First-principles data

Formula	Symmetry	Functional	Volume per atom [Å³/atom]	measured
triclinic CsTlO	P-1, triclinic	vdW-DF2	31.7	-
rhombohedral La2ScAlO6	R-3, rhombohedral	LAK	12.4	-
rhombohedral BiI3	-	PBE+D3(BJ)	42.2	volume = 42.23 Å³/atom (diffraction)
AlGa3N4	Cm	PET-MAD-S 1.6 (machine-learned potential)	11.1	-
CoNiB2	P21/m	PET-OMat-S (machine-learned potential)	7.9	-
orthorhombic K4SnI6	Pbam, orthorhombic	PET-OMat-S+D3(BJ) (machine-learned potential)	40.1	-
ilmenite-type ZnSnO3	-	MACE-MPA-0 (machine-learned potential)	11.9	-
beta-Sn3N4	P63/m	LDA	15.9	-
tetragonal SrPd2Ge2	I4/mmm, tetragonal	GGA-PBEsol	19.4	-
rhombohedral Ru2RhCo2	R3m, rhombohedral	GGA-PBEsol	12.3	-
ThCr2Si2-type LaIr2Si2	-	GGA-PBE	17.8	volume = 17.18 Å³/atom (diffraction)
InNbO3	R3m	GGA-PBEsol	13.4	-